Calculated properties

Calculations on Mo2Co in Fm-3m (at 8 GPa) with rev-vdW-DF2 yield a mean density of states in a window of roughly ±0.2 eV centred on EF of 1.248 states/eV per atom. With WC, we obtain for SnSi5 in P21/m (biaxial ε∥ = +1%, (001) plane) (remark: doubtful: the gap is so narrow that the bands may be inverted) an effective mass of electrons of 0.33 m₀. With PBE+D3(BJ), we obtain for Na2BiSbO6 in R3 a theoretical minimum direct band gap of 1.808 eV. With WC, we obtain for Fe8CuNi3 in P-3m1 (remark: doubtful) a mean density of states in a window of roughly ±0.4 eV centred on EF of 1.481 states/eV per atom, a DOS spin polarization near EF of 1.49 % and a largest on-site spin moment of 2.270 Bohr magnetons. With GGA-PBEsol, we obtain for TiNb2CN2 in P3m1 (lattice fixed to that of HfNb2CN2) a mean density of states in a window of roughly ±0.2 eV centred on EF of 0.469 states/eV per atom. With GGA-PBE, we obtain for AgCd2FeTe4 in Cm (+3% biaxial strain in (001), no Poisson relaxation) a magnetic moment of 0.5 μB/atom. With GGA-PBEsol, we obtain for rutile titania (biaxial ε∥ = +1.2%, (001) plane) a (001) out-of-plane strain of -0.737 %. With AM05, we obtain for ScTaFe3Pt3 in P-4m2 (biaxial ε∥ = -1%, (001) plane) a magnetic moment of 0.7 μB/atom. Calculations on NaPb3 in P4/mmm (-2.25% biaxial strain in the (110) plane, other dimensions held) with WC (remark: doubtful) yield a mean density of states in a window of roughly ±0.2 eV centred on EF of 0.499 states/eV per atom and a Fermi velocity averaged over the Fermi surface of 5.631 10⁵ m/s. Calculations on Ti3TaSi8 in C222 with SevenNet-l3i5 (machine-learned potential) yield a V/N of 14 Å³/atom. With GGA-PBEsol, we obtain for KZnInH6 in P-6m2 an effective mass of electrons of 0.46 m₀. With r²SCAN, we obtain for ordered CdS0.25Se0.5Te0.25 in P3m1 a formation energy of -0.7 eV per atom. Calculations on a 2D sheet of SnCuO2 with GGA-PBEsol (remark: without LO-TO splitting) yield a maximum zone-center phonon frequency (no LO-TO splitting) of 573 cm^-1. Calculations on HfTiZr2Se8 in C222 with MACE-MPA-0 (machine-learned potential) yield a formation energy of -1.1 eV per atom. Calculations on a 2D sheet of Hf2ZrS2Se4 (biaxially strained in plane by -2%) with GGA-PBE yield an energy difference ΔE with respect to the unstrained lattice of 8.865 meV/atom and a mean in-plane 2D stress (positive = tensile) of -1.835 N/m. With PET-MAD-S 1.6 (machine-learned potential), we obtain for AgBeSb in P63mc a V/N of 20 Å³/atom. With LDA, we obtain for Mg3MnTe4 in P-4m2 a formation energy of -0.5 eV per atom. Calculations on MnFe2Pd4Pt5 in Pmm2 with SevenNet-l3i5 (machine-learned potential) yield a formation energy of -0.2 eV per atom. Calculations on HfWO5 in Pmn21 (-1% biaxial strain in the (010) plane) with PET-OMat-S (machine-learned potential) yield a V/N of 14 Å³/atom. Calculations on AuAgIn in P63/mmc with LDA yield a mean density of states in a window of roughly ±0.2 eV centred on EF of 0.228 states/eV per atom. Calculations on Mg3SSeTe in P3m1 (+1% [11-20] uniaxial strain) with r2SCAN+rVV10 yield an effective mass of electrons of 0.23 m₀. Calculations on In2Al4N3Sb3 in P3m1 with r2SCAN+rVV10 yield a formation energy of -0.3 eV per atom. With SevenNet-0 (machine-learned potential), we obtain for Rb2CdSeSO6 in R-3m a formation energy of -1.4 eV per atom. With GGA-PBEsol, we obtain for NbV3O8 in Immm a cell parameter a of 5.774 Å, a unit-cell parameter b of 6.495 Å, a lattice constant c of 6.522 Å, a ρ of 5.075 g cm⁻³ and an average nearest-neighbor distance of 1.934 Å. Calculations on Zr2NSe in R-3m with LDA yield a mean density of states in a window of roughly ±0.2 eV centred on EF of 0.393 states/eV per atom and a Fermi velocity averaged over the Fermi surface of 5.162 10⁵ m/s. Calculations on PbTiNAs in P3m1 with GGA-PBE yield a cell parameter a of 3.287 Å, a lattice constant c of 8.535 Å, a ρ of 7.152 g cm⁻³ and an average nearest-neighbor distance of 2.327 Å. With GGA-PBE, we obtain for Nd2NiP2 in Cmc21 a formation energy of -1.2 eV per atom. With RPBE, we obtain for bcc gold a V/N of 19 Å³/atom. When Au (Fm-3m) is measured, the volume is 16.96 Å³/atom (diffraction). With LDA, we obtain for ordered WS1.25Se0.75 in P3m1 a theoretical band gap of 0.6 eV. With GGA-PBEsol, we obtain for MnP-type nickel monosilicide a maximum distance from Si to its first-shell neighbors of 2.659 Å. Calculations on Sn5C3 in P-43m with GGA-PBE yield a mean density of states in a window of roughly ±0.2 eV centred on EF of 0.225 states/eV per atom. With GGA-PBEsol, we obtain for KNbS3 in R3m a static relative permittivity of 38.